DFT results

## D019 Ir₃W
PBE results
mean atomic volume: 14.7 Å^3/atom
observed: volume 14.35 Å³/atom (diffraction)

## orthorhombic TaAgRb₂S₄ (space group Fddd)
r2SCAN+rVV10 results
mean atomic volume: 29.0 Å^3/atom
observed: volume 29.64 Å³/atom (diffraction)

## LaCuCdP2 (space group P3m1)
BEEF-vdW results
mean atomic volume: 22.0 Å^3/atom

## Cs2AgLuCl6 (space group Fm-3m)
r2SCAN+rVV10 results
mean atomic volume: 29.2 Å^3/atom

## rhombohedral TiNBr (space group R-3m)
r2SCAN+D4 results
mean atomic volume: 16.3 Å^3/atom
observed: TiNBr (Pmmn): volume 18.26 Å³/atom (diffraction)

## RbLuO2 (space group R-3m)
HSE06 results
mean atomic volume: 16.4 Å^3/atom
observed: volume 15.98 Å³/atom (diffraction)

## fluorite-type ScH₂
r2SCAN results
mean atomic volume: 9.0 Å^3/atom
observed: volume 9.12 Å³/atom (diffraction)

## trigonal CdAgLaP₂ (space group P3m1)
r2SCAN results
mean atomic volume: 22.5 Å^3/atom